At the DFT-PBEsol level, MgHgSi2As4 in I-4 shows a V/N of 24 Å³/atom.
At the LC-ωPBE level, Al2AsBi in I-42d shows a calculated energy gap of 5.5 eV.
Experiment gives unstrained V3Au (Pm-3m) a volume of 15.57 Å³/atom (diffraction). According to DFT-HSE06, A15 V3Au (+0.8% biaxial strain in the (110) plane) has a V/N of 14 Å³/atom.
According to MACE-MPA-0 (machine-learned potential), BaYNO in P4/mmm has an incompressibility of 100 GPa.
At the DFT-HSE06 level, GeClF in Pnma shows a calculated lowest direct bandgap of 3.924 eV.
At the DFT-PBEsol level, Hf2PbC in P63/mmc (remark: without LO-TO splitting) shows a highest phonon wavenumber at q = 0 (without LO–TO splitting) of 601 cm-1.
According to DFT-r2SCAN, CaLa2Ga3 in P4/mmm (+1.2% uniaxial strain along [001]) has a minimum optical phonon frequency ω_min at the Γ point (imaginary modes negative) of 57.27 cm-1.
According to HSE06+BSE, PH2F3 in Cmcm has a lowest direct exciton binding energy of 3.319 eV, an excitation energy of the lowest-lying bright excitonic state of 5.232 eV and a n_BSE(589 nm) of 1.485.
At the PET-OMat-S (machine-learned potential) level, In4BAs5 in R3m shows a minimum optical phonon frequency ω_min at the Γ point (imaginary modes negative) of 32.22 cm-1.
At the HISS+SOC level, ordered Mo0.75W0.25O3 in P1 shows a calculated energy gap of 3.4 eV.
According to PET-OMAD-S (machine-learned potential), Sr2Ca2Ru4Si3Ge in I4mm has a V/N of 21 Å³/atom.
At the SevenNet-0 (machine-learned potential) level, BaCuZnSn in R3m shows an arithmetic mean of the Voigt and Reuss shear moduli of 9.61 GPa, a Hill Young's modulus E_H of 26.82 GPa, an elastic modulus C11 of 62.99 GPa, an elastic modulus C12 of 48.20 GPa, an elastic modulus C13 of 31.37 GPa and an elastic modulus C33 of 49.12 GPa.
In experiments on PbHfO3 (orthorhombic perovskite, Pbam), the bulk modulus is 142 GPa. At the DFT-r2SCAN level, PbHfO3 in P2_1/m shows an incompressibility of 87 GPa.
At the SCAN+rVV10 level, Ba2PbS3 in P-3m1 shows an electron band mass of 0.39 m0.
According to DFT-r2SCAN, ZrRhPdCu in Pmmm has an electron-phonon resistivity at 300 K of 16 uOhm cm.
At the DFT-HSE06 level, Ba2Ga3Si in P6/mmm (-3% biaxial strain in the (11-20) plane) shows a calculated energy gap of 0.0 eV.
At the HSE06+D3 level, N3Cl in Cmc2_1 (at 2 GPa) shows a calculated lowest direct bandgap of 3.697 eV.
At the DFT-r2SCAN level, Cs4Cu3Ag in Pmm2 (+2% biaxial strain in the (001) plane) shows a minimum optical phonon frequency ω_min at the Γ point (imaginary modes negative) of 13.25 cm-1.
At the DFT-PBEsol level, Ga2SSe2 in Imm2 shows an incompressibility of 33 GPa.
According to DFT (LDA), ScGeTe3 in P-31m (remark: without LO-TO splitting) has a highest phonon wavenumber at q = 0 (without LO–TO splitting) of 293 cm-1.
According to r2SCAN+SOC, La6Tl4AlGa in C2/m has a V/N of 30 Å³/atom.
According to DFT-PBEsol, LaCuAl6 in P4/mmm has a formation enthalpy of -0.3 eV atom⁻¹.
According to DFT-r2SCAN, InGaAlP3 in P3m1 (+1% biaxial strain in the (0001) plane) has a V/N of 22 Å³/atom.
At the DFT-PBEsol level, Y3PdIn2 in P-3m1 shows a minimum optical phonon frequency ω_min at the Γ point (imaginary modes negative) of -46.84 cm-1.